Calculated properties

Crystal; Symmetry; System; Theory; Remark; Result; experimental value
Bi2Si3O9; P6_3/m; under uniaxial strain of +2.4% in the [1-100] direction, other dimensions fixed; r²SCAN; -; "mean NN distance 1.697 Å; shortest bond length from Si to its first coordination sphere 1.614 Å; distance from Si to its farthest first-shell neighbor 1.652 Å"; -
MgSc2Te4; Ama2; -; PBEsol; -; Debye temperature ΘD from the average sound velocity 108.0 K; -
tantalum tin selenide TaSn3Se8; P-3m1; -; TM; doubtful: it includes the strain energy of another functional's geometry; formation energy per atom -0.50 eV atom⁻¹; -
K2Ti4O9; C2/m; at 16 GPa; HSE06; -; cell volume per atom 11.4 Å3/atom; -
Pt5Sn2; P4/mmm; -1% uniaxial strain along [110]; r²SCAN; -; average strain perpendicular to the loading direction 0.327 %; -
copper silver fluoride CuAgF2; Pmma; -; SevenNet-0 (machine-learned potential); "doubtful: it relaxed to a cell whose proportions differ from the given one's by over 8%; without LO-TO splitting"; maximum zone-center phonon frequency (no LO-TO splitting) 378 cm⁻¹; -
C12H6N2O2S2; P21/c; -; rVV10; doubtful; effective mass of electrons 3.17 m_0; -
Ti4MnAu3 intermetallic; P4/mmm; -; HSE06; -; "near-Fermi-level density of states (DOS, window half-width ≈ 0.2 eV) 0.432 states/eV per atom; spin polarization near the Fermi level -17.23 %; largest on-site spin moment 0.878 μ_B"; -
Co2Pt2NiAl intermetallic; C2/m; spin-parallel state; vdW-DF2; -; "near-Fermi-level density of states (DOS, window half-width ≈ 0.4 eV) 1.217 states/eV per atom; spin polarization near the Fermi level -57.77 %; largest on-site spin moment 1.609 μ_B"; -
Sb2CrO2S3; I4/mmm; spin-unpolarized; r²SCAN; -; near-Fermi-level density of states (DOS, window half-width ≈ 0.4 eV) 0.798 states/eV per atom; -
titanium zirconium platinum sulfide TiZrPtS6; P3m1; at a pressure of 2 GPa; HSE06+D3(BJ); -; calculated smallest direct gap 0.817 eV; -
L12 InPt3; Pm-3m; +0.8% [110] uniaxial strain; LDA; -; "near-Fermi-level density of states (DOS, window half-width ≈ 0.2 eV) 0.735 states/eV per atom; avg. Fermi velocity vF 4.022 10⁵ m/s; strain-induced change in total energy 0.730 meV atom⁻¹; applied uniaxial stress (σ > 0 for tension) 1.770 GPa"; -
Na2BrI; R-3m; -; MS0; -; structural energy difference relative to the Imma form -5.77 meV atom⁻¹; -
C16H11BrO; P2_1/c; -; rVV10; -; cell volume per atom 10.3 Å3/atom; volume = 10.64 Å³/atom (153 K, diffraction)
TaW6Al intermetallic; R-3m; -; PET-OMat-S (machine-learned potential); -; cell volume per atom 16.2 Å3/atom; -
4H-zinc sulfide; -; -; mBJ; -; optical transition energy (median) 7.740 eV; -
Al3PAs2; P-3m1; -; vdW-DF; doubtful; near-Fermi-level density of states (DOS, window half-width ≈ 0.2 eV) 0.405 states/eV per atom; -
VS2H; R3m; -; HSE06+D3; -; effective mass of electrons 0.84 m_0; -
Cs4Au2PBi; Amm2; lattice parameters set to Cs4Ag2PBi values; HSE06; -; "calculated smallest direct gap 1.535 eV; optical transition energy (median) 3.778 eV"; -
CH7N7O4; Pc; -3% (001) biaxial strain; PET-OMAD-S+D3(BJ) (machine-learned potential); -; cell volume per atom 8.8 Å3/atom; unstrained CH7N7O4 (Pc): volume = 9.59 Å³/atom (293 K, diffraction)
barium strontium titanium oxide BaSr2Ti3O9; P-3m1; +1.6% [11-20] uniaxial strain; PBEsol+U; -; calculated smallest direct gap 2.302 eV; -
C2H7N3O2; P-1; +2.4% biaxial (010) strain at constant perpendicular cell length; HSE06+D3; -; "mean NN distance 1.126 Å; shortest bond length from C to its first coordination sphere 1.089 Å; distance from C to its farthest first-shell neighbor 1.096 Å"; -
indium aluminum oxide InAlO3; R3c; -; PBEsol; -; Debye temperature ΘD from the average sound velocity 618.2 K; -
Ru6Cu2IrCo6 intermetallic; Cm; -0.8% [001] uniaxial strain; HISS; not the ground state; calculated band-gap energy 0.00 eV; -